HSE06 predicts that Ti$_2$Sn (space group #139) (sheared by +2.4% between the [001] and [100] axes) has a calculated band gap of 0.00 eV.
HSE06 predicts that Ga$_3$P$_2$Sb (space group #119) has a calculated band gap of 1.28 eV. As measured, Ga3P2Sb (alloy, F-43m) has a band gap of 1.7 eV (film, spectroscopic ellipsometry).
HISS gives Ag$_3$PS$_4$ (space group #121) a calculated band gap of 2.71 eV. In the lab, Ag3PS4 (Pmn21) shows a band gap of 2.43 eV (powder, diffuse reflectance).
r2SCAN gives ZrMoSi2 (space group Pmc21) a calculated band gap of 0.00 eV.